First-principles data

crystal, symmetry, system, functional, remark, result, measured
HfZrS₃Se, No. 6, -, rev-vdW-DF2, -, m_h* (harmonic average over directions) 0.597 m_e, -
Cu3In2AlO6, C2/m, -, PBEsol, doubtful, m_h* (harmonic average over directions) 3.545 m_e, -
CaPbHfTiO₆, No. 6, -, PBEsol, doubtful, m_h* (harmonic average over directions) 1.663 m_e, -
2H-WTe₂, -, "atomically thin sheet, 3 monolayers", optB88-vdW, doubtful, m_h* (harmonic average over directions) 0.432 m_e, -
PtPdSe₂TeS, -, atomically thin sheet, r²SCAN, doubtful, m_h* (harmonic average over directions) 1.380 m_e, -
ordered W₀.₅Mo₀.₅O₂, No. 8, -, PBE+D3(BJ), -, m_h* (harmonic average over directions) 0.475 m_e; VRH shear modulus G 59.81 GPa; Hill-averaged Young's modulus 151.0 GPa; ν (Hill average) 0.263, -
In₅AlAs₆, No. 25, -, r²SCAN, -, m_h* (harmonic average over directions) 0.080 m_e, -
In₂ScGaAl₄O₁₂, No. 1, -, LDA, doubtful, m_h* (harmonic average over directions) 4.149 m_e, -
InGaAl₆As₈, No. 1, -, PBE+D3(BJ), -, m_h* (harmonic average over directions) 0.196 m_e, -
Pb₂ZrTiO₆, No. 99, -, r²SCAN, -, m_h* (harmonic average over directions) 0.567 m_e, -
PbS, -, atomically thin sheet, WC, -, m_h* (harmonic average over directions) 0.177 m_e, -
YScTa₂O₈, No. 3, -, LDA, -, m_h* (harmonic average over directions) 2.362 m_e; maximum phonon frequency at Γ (simulation cell) 825.8 1/cm; enthalpy of mixing ΔH_mix from the P2/c end members YTaO₄ and ScTaO₄ 24.29 meV per atom, -
Mg₃STe₂, No. 12, -, LAK, -, m_h* (harmonic average over directions) 0.373 m_e, -
Janus SnSSe, No. 156, "atomically thin sheet, 1 monolayer", PBEsol+D3(BJ), -, m_h* (harmonic average over directions) 0.338 m_e, -
CdGa₂S₄, No. 40, -, r²SCAN, -, m_h* (harmonic average over directions) 0.605 m_e, "CdGa2S4 (I-4): hole mass = 0.59 m_e (single crystal, 10 K, analysis of measured exciton spectra)"
AlGa₅P₃As₃, No. 8, -, PBEsol+D3, -, m_h* (harmonic average over directions) 0.175 m_e, -